Calculated properties

r2SCAN+U predicts that MgNiSiO4 [Imma] has a volume per atom of 9.3 Å³ per atom.

r2SCAN+rVV10 predicts that rhombohedral Mg3 N6 Te2 [R-3] has a volume per atom of 11.6 Å³ per atom.

DFT-r2SCAN predicts that triclinic Bi1 Gd1 O18 P1 V5 [P1] has a volume per atom of 15.1 Å³ per atom.

DFT-r2SCAN predicts that monoclinic Bi2 Se9 Sr9 Y2 [C2/m] has a volume per atom of 31.1 Å³ per atom.

r2SCAN+rVV10 gives 1T-ZrS2 [P-3m1] a volume per atom of 22.9 Å³ per atom.

r2SCAN+rVV10 predicts that orthorhombic Ir12 K5 Pa4 Si12 [Cmmm] has a volume per atom of 23.2 Å³ per atom.

DFT-r2SCAN predicts that tetragonal Be3 Co8 Na1 Si5 Sr2 [P4/mmm] has a volume per atom of 14.9 Å³ per atom.

DFT-r2SCAN predicts that orthorhombic ordered ZrGe0.5Si0.5Se [Immm] has a volume per atom of 19.0 Å³ per atom.

r2SCAN+U gives monoclinic Co1 Mo11 O48 Sr12 [C2] a volume per atom of 14.6 Å³ per atom.

DFT-r2SCAN gives orthorhombic S4 Ta5 V1 [Aem2] a volume per atom of 17.8 Å³ per atom.

DFT-r2SCAN predicts that monoclinic N4 Si3 [P2/m] has a volume per atom of 11.7 Å³ per atom. In the lab, N4 Si3 (P63/m) shows a volume of 10.39 Å³/atom (150 K, diffraction).

DFT-r2SCAN gives Co2Ni2Zn [I4/mmm] a volume per atom of 11.1 Å³ per atom.

DFT-r2SCAN gives orthorhombic Ba2 Ge1 Ni2 P1 [Cmc21] a volume per atom of 23.8 Å³ per atom.

r2SCAN+rVV10 predicts that orthorhombic Bi2 Ni1 Sr5 [Pbam] has a volume per atom of 35.1 Å³ per atom.

r2SCAN+rVV10 predicts that trigonal Ba1 Hf4 Lu2 S12 [P-3] has a volume per atom of 25.5 Å³ per atom.

r2SCAN+rVV10 predicts that orthorhombic Bi1 Li2 O6 Ta1 [P2221] has a volume per atom of 11.6 Å³ per atom.

DFT-PBEsol predicts that rhombohedral Li2 Mo3 N10 Si2 Ta2 [R3m] has a volume per atom of 10.1 Å³ per atom.

HSE06+D3 predicts that hexagonal Cs2 O1 [P63/mmc] has a volume per atom of 29.8 Å³ per atom. Experimentally, Cs2 O1 (R-3m) has a volume of 33.10 Å³/atom (diffraction).

DFT-r2SCAN predicts that tetragonal N5 Nb4 [I4/m] has a volume per atom of 11.2 Å³ per atom. In experiments on it, the volume is 11.28 Å³/atom (diffraction).

DFT-r2SCAN predicts that tetragonal Fe1 Si1 Ta4 [P4/mcc] has a volume per atom of 16.0 Å³ per atom.

DFT-r2SCAN predicts that hexagonal ordered GaSe0.25S0.75 [P63/mmc] has a volume per atom of 23.6 Å³ per atom.

DFT-r2SCAN gives orthorhombic C5 Ta1 W4 [Amm2] a volume per atom of 10.6 Å³ per atom.

DFT-r2SCAN gives cubic Ag2 Fe1 O4 [Fd-3m] a volume per atom of 12.6 Å³ per atom.

DFT-r2SCAN gives hexagonal Be3 N3 Ta1 [P-6m2] a volume per atom of 7.9 Å³ per atom.

DFT-r2SCAN gives monoclinic ordered Ge0.5Si0.5O2 [C2] a volume per atom of 13.4 Å³ per atom.

r2SCAN+D4 predicts that triclinic Sb7 Se17 Ti4 [P-1] has a volume per atom of 26.6 Å³ per atom.

DFT-r2SCAN predicts that hexagonal Al7 Cs1 Si11 Th6 [P-6m2] has a volume per atom of 22.3 Å³ per atom.

vdW-DF-cx predicts that tetragonal Sb1 Si1 Zr1 [P4/nmm] has a volume per atom of 20.0 Å³ per atom.

DFT-r2SCAN gives HfOs [Pm-3m] a volume per atom of 17.1 Å³ per atom. Experiment gives HfOs (Pm-3m) a volume of 16.99 Å³/atom (diffraction).

DFT-r2SCAN gives orthorhombic Li2 O1 [Pnma] a volume per atom of 7.6 Å³ per atom. Experimentally, Li2 O1 (Fm-3m) has a volume of 8.22 Å³/atom (diffraction).

DFT-r2SCAN predicts that Mn6In2B [P-3m1] has a volume per atom of 15.0 Å³ per atom.

DFT-r2SCAN predicts that rhombohedral Hf7 N10 Nb2 Rb1 [R-3m] has a volume per atom of 12.2 Å³ per atom.